First-principles data

compound, symmetry, system, method, cell volume per atom [Å³/atom], experiment
Pt5S3Se5Te2, P3m1, -, rVV10, 22.0, -
In2LuKBr6, R3, -, PET-OMat-S (machine-learned potential), 39.1, -
rhombohedral In2O3, -, -, HSEsol, 12.4, volume 12.61 Å³/atom (diffraction)
alpha-HgS, -, -, rev-vdW-DF2, 24.6, volume 23.55 Å³/atom (diffraction)
Hg3CdSeS2Te, Cm, -, Stillinger-Weber (force field), 27.8, -
zinc-blende GaN, F-43m, +1.2% biaxial strain in the (110) plane, Stillinger-Weber (force field), 11.7, unstrained GaN (P63mc): volume 11.52 Å³/atom (diffraction)
SnCd4Se5, I4/mmm, uniaxial strain ∥ [110]: -2%, DFT-PBEsol, 22.8, -
IrRuBaGe2, F222, -, DFT-PBEsol, 20.1, -